First-principles data

HSE run on RhMn3(1 1 1) in No. 221, 4.1 Å film finished: work function = 4.99 eV
HSE run on Zr3CuAl3Si2 in P-62m, (10-10) surface, 17.4 Å film (remark: doubtful: it includes the strain energy of another functional's geometry) finished: surface energy σ = 1.87 J/m²
r²SCAN run on In5CdPd2 in No. 38 finished: volume = 21.5 Å^3/atom
PBEsol+DMFT run on GaAl2Fe6B6 in No. 12 finished: theoretical Eg = 0.00 eV
GGA-PBEsol run on Al2InSi3C3N3 in P31m finished: theoretical Eg = 2.90 eV
HSE run on Bi2EuO4Br in No. 123, neutral V(Bi) center, 32-atom cell finished: density of states N(E) averaged over approximately EF ± 0.4 eV = 0.207 states/eV per atom, spin polarization around the Fermi energy = 49.37 %, total spin magnetic moment of the cell = 21.05 μ_B, maximum local spin moment = 5.946 μ_B
OFR2 run on ZnPd6W in No. 123, neutral V(Pd) center (next to 8 Pd, 2 W and 2 Zn), 32-atom cell finished: density of states N(E) averaged over approximately EF ± 0.4 eV = 0.503 states/eV per atom
r²SCAN run on Sr3Li4Si2N6 in No. 12 finished: a = 6.117 Å, length of lattice vector b = 9.648 Å, lattice constant c = 6.193 Å [measured: a = 6.127 Å (single crystal, 200 K, single-crystal X-ray diffraction, on the paper's own axes)]
r²SCAN run on barium pentatitanate in No. 14 finished: a = 7.546 Å, length of lattice vector b = 14.09 Å, lattice constant c = 9.942 Å
PET-MAD-S 1.6 (machine-learned potential) run on HfPd2P2 in P-3m1 (remark: without LO-TO splitting) finished: highest phonon wavenumber at q = 0 (without LO–TO splitting) = 302 cm⁻¹
HSE run on In2ScN3(0 1 0) in No. 71, 7.0 Å film finished: surface energy σ = 0.95 J/m²
GGA-PBEsol run on Hf4C3N, (110)-oriented film, about 11 Å thick ({100} on the underlying cubic axes), with O for the outermost C finished: average distance from each atom to its closest neighbor = 2.190 Å, thickness excluding van der Waals radii = 9.283 Å, distance from a substituent to the closest unsubstituted atom of the slab = 2.296 Å
HSE run on WMo2Te6 in P-6m2, neutral Te vacancy (site 1 of 3), 36-atom cell, from the pure elements (remark: doubtful: it includes the strain energy of another functional's geometry) finished: E_form = 3.08 eV
SCAN0 run on Sr2GeS4 in No. 11 finished: theoretical largest energy gap near the Fermi level = 4.263 eV, theoretical ε(lowest unoccupied) − ε(highest occupied) = 4.263 eV
BEEF-vdW run on FrYO2 in P63/mmc, (11-20) surface, 8.9 Å film (remark: doubtful: it includes the strain energy of another functional's geometry) finished: surface energy σ = 0.52 J/m²
DFT-LDA run on spinel cadmium indate in No. 227, neutral Zn(i) center, 28-atom cell finished: theoretical largest energy gap near the Fermi level = 0.546 eV, theoretical ε(lowest unoccupied) − ε(highest occupied) = 0.000 eV
GGA-PBEsol run on CoRh2Se6(1 1 0) in No. 12, 3.6 Å film finished: average distance from each atom to its closest neighbor = 2.300 Å, height difference between the highest and lowest nuclei in the film = 2.228 Å, minimum interatomic distance = 2.260 Å
GGA-PBEsol run on Ir2TiCaGe in No. 119 finished: volume = 18.2 Å^3/atom
BLYP run on Ag3Co4Ir(11-20) in No. 156, 4.0 Å film finished: density of states N(E) averaged over approximately EF ± 0.2 eV = 1.002 states/eV per atom, maximum local spin moment = 1.951 μ_B
r²SCAN run on InGa3P3As in R3m, (11-20) surface, 7.9 Å film finished: theoretical Eg (direct) = 1.867 eV
r²SCAN run on MnMgF4(0 0 1) in No. 15, 7.3 Å film finished: maximum local spin moment = 4.327 μ_B
r²SCAN run on InLa5Te4 in No. 87, neutral In(i) center, 30-atom cell finished: density of states N(E) averaged over approximately EF ± 0.4 eV = 0.523 states/eV per atom
GGA-PBEsol run on Cu7Co(0 1 0) in No. 11, 3.7 Å film (remark: doubtful) finished: spin polarization around the Fermi energy = -51.03 %
MS0 run on Sn4Ru in No. 68 (remark: doubtful: it includes the strain energy of another functional's geometry) finished: formation enthalpy = -0.13 eV per atom
HISS run on SnPd7P2(1 1 0) in No. 69, 5.9 Å film finished: density of states N(E) averaged over approximately EF ± 0.2 eV = 0.297 states/eV per atom
r²SCAN run on RuSr3C4(0 1 0) in No. 12, 3.7 Å film finished: surface energy σ = 0.85 J/m²
DFT-LDA run on SnTiS4 in No. 30 finished: density of states N(E) averaged over approximately EF ± 0.4 eV = 0.275 states/eV per atom
GGA-PBEsol run on PdIr2Fe(11-20) in No. 160, 4.0 Å film finished: density of states N(E) averaged over approximately EF ± 0.2 eV = 1.142 states/eV per atom, spin polarization around the Fermi energy = 2.80 %, maximum local spin moment = 2.813 μ_B
HSE run on In2RbCsO2(0 1 0) in No. 8, 5.3 Å film finished: average distance from each atom to its closest neighbor = 2.342 Å, minimum interatomic distance = 2.064 Å
rVV10 run on Sb6S2Se2Te5 in No. 2, neutral Se(Sb) center (next to 1 S), 30-atom cell, from the pure elements finished: E_form = 1.04 eV
HSE run on Ba2SrNBi in P4/mmm, neutral Li interstitial, 30-atom cell finished: theoretical ε(lowest unoccupied) − ε(highest occupied) = 0.000 eV
DFT-LDA run on MnP-type IrSi in Pnma, (110) surface, 5.6 Å film finished: work function = 4.91 eV [measured: IrSi (Pnma): work function = 5.08 eV (photoemission in UHV)]